Computed values

Calculations on SnBi2Se2Te2 [I-4m2] with PET-OMat-S (machine-learned potential) yield a formation energy of -0.18 eV/atom. With r²SCAN+rVV10, we obtain for L12 VRh₃ (ε_biax = -1.6% in the (001) plane) (remark: doubtful: the average over energy may be far from the value at the Fermi level itself, and can even change the other way) a density of states within about 0.2 eV of the Fermi level of 0.545 states/eV per atom. Calculations on Ca2CrO3I [P4/nmm] with LDA+U yield a magnetic moment of 0.43 μB/atom. Calculations on half-Heusler DyAuPb with PBEsol+SOC yield a magnetic moment of 1.55 μB/atom. Calculations on RbZn₄P₃ [R3̄m, #166] with PBEsol+D3(BJ) yield a shear modulus (Hill average) of 39.60 GPa, a Young's modulus (Hill average) of 98.07 GPa, an elastic constant C11 of 131.4 GPa, an elastic constant C12 of 42.69 GPa and an elastic constant C13 of 27.76 GPa. Calculations on potassium tetrahydridozincate [I4/mmm, #139] with HSE06@PBE yield a calculated band gap of 2.37 eV. Calculations on ZnIn₄P₄O [R3m, #160] with GGA-PBEsol yield a formation energy of -0.29 eV/atom. Calculations on KYHfTiO₆ [F4̄3m, #216] with GW (G0W0@PBE) yield a calculated band gap of 3.79 eV. Calculations on W₃Ti₂Si₂C₇ [R3m, #160] (at a pressure of 3 GPa) with GGA-PBEsol yield a volume of 11.9 Å³/atom. Calculations on ordered TiS₀.₅Se₁.₅ [Pm, #6] with r²SCAN+rVV10 yield a volume of 21.5 Å³/atom. Calculations on low quartz (silica) (+3% [0001]/[112̄0] shear strain) with GLLB-SC yield a hole mass (harmonic mean over directions) of 3.477 m_e. With r2SCAN meta-GGA, we obtain for Sc₂NAs [R3̄m, #166] a formation energy of -1.66 eV/atom. Calculations on Mn₂CoIn [F4̄3m, #216] (+3.6% biaxial (001) strain at constant perpendicular cell length) with GGA-PBEsol (remark: doubtful) yield a mean distance to the nearest neighbour of 2.644 Å, a shortest distance from Mn to its first shell of neighbours of 2.644 Å and a longest distance from Mn to its first shell of neighbours of 2.644 Å. With GGA-PBEsol, we obtain for Cs₄Cu₂PSb [Amm2, #38] a hole mass (harmonic mean over directions) of 1.015 m_e, a shear modulus (Hill average) of 6.74 GPa, a Young's modulus (Hill average) of 17.94 GPa, a Poisson's ratio (Hill average) of 0.332 and a longitudinal speed of sound in a polycrystal of 2.349 km/s. With BEEF-vdW, we obtain for MnCu₂Zn [P4/mmm, #123] (ε_biax = -1.5% in the (001) plane) a magnetic moment of 0.00 μB/atom. With mTASK, we obtain for Mg2CdHgSe4 [I-42m] a hole mass (harmonic mean over directions) of 0.479 m_e. Calculations on Hf2CrZn [P4/mmm] (on the lattice of Ti2CrZn) with AM05 yield a density of states within about 0.2 eV of the Fermi level of 0.864 states/eV per atom and a mean Fermi velocity of 3.489 10⁵ m/s. Calculations on C₂As₂F₁₂N₂Te₄ [P2₁/c, #14] (at a pressure of 2 GPa) with r²SCAN+D3(BJ) yield a lattice constant a of 6.247 Å, a lattice constant b of 10.14 Å, a lattice constant c of 12.59 Å, a density of 4.233 g/cm³, a mean distance to the nearest neighbour of 1.799 Å and a shortest distance from C to its first shell of neighbours of 1.155 Å. With r²SCAN+rVV10, we obtain for CoPSe₄ [C2/m, #12] (remark: doubtful: the gap is so narrow that the bands may be inverted) an electron effective mass of 2.02 m_e. With HSE06+D3(BJ), we obtain for C₁₀H₁₂Br₂CuN₄O₂ [P1̄, #2] a largest spin moment on one atom of 0.638 μB. Calculations on RuAu5 [C2/m] with PET-OMat-S (machine-learned potential) yield a bulk modulus of 144 GPa. When Pd3Bi2Se2 (C2/m) is measured, a = 11.748, b = 8.433, c = 8.422 Å (293 K, X-ray powder diffraction, on the paper's own axes). With r2SCAN meta-GGA, we obtain for Pd₃Bi₂Se₂ [C2/m, #12] (uniaxially strained by +0.75% along [001]) a lattice constant a of 11.93 Å, a lattice constant b of 8.510 Å, a lattice constant c of 8.547 Å, a density of 9.482 g/cm³, a mean distance to the nearest neighbour of 2.575 Å and a shortest distance from Bi to its first shell of neighbours of 2.793 Å. With GAM, we obtain for PtPdNiSi₃ [Pm, #6] a density of states within about 0.4 eV of the Fermi level of 0.297 states/eV per atom. Calculations on TiGeO₄ [Cm, #8] with r2SCAN meta-GGA yield a hole mass (harmonic mean over directions) of 4.680 m_e. With optB88-vdW, we obtain for filled beta-cristobalite-type CsTaN2 [Fd-3m] (remark: without LO-TO splitting) a highest zone-center phonon of 1118 cm-1. With GGA-PBEsol, we obtain for Cr₂TaWN₄ [P3m1, #156] a volume of 11.0 Å³/atom. With rev-vdW-DF2, we obtain for Ti₂SnPtS₈ [P2/m, #10] (ε_biax = +0.5% in the (001) plane) a density of states within about 0.4 eV of the Fermi level of 0.247 states/eV per atom, an energy relative to the unstrained cell of 0.342 meV/atom and a mean in-plane stress, positive in tension of 0.692 GPa. With SevenNet-l3i5 (machine-learned potential), we obtain for SrHgS2O8 [R-3] (remark: without LO-TO splitting) a highest zone-center phonon of 1086 cm-1. In experiments on unstrained FeAl (Pm-3m), the volume is 12.32 Å³/atom (diffraction). With GGA-PBEsol, we obtain for FeAl [Pm-3m] (+1% uniaxial strain along [110]) a volume of 11.6 Å³/atom. With TPSS, we obtain for MoAg [Pmma, #51] (remark: doubtful: it includes the strain energy of another functional's geometry) a formation energy of 0.51 eV/atom. Calculations on Li₇Sn [P1̄, #2] (at the lattice parameters of Li₇Al) with GGA-PBEsol yield a bulk modulus of 22 GPa. Calculations on RbKCdO2 [I4mm] (+3% biaxial strain in the (001) plane) with r²SCANh yield a calculated band gap of 2.77 eV.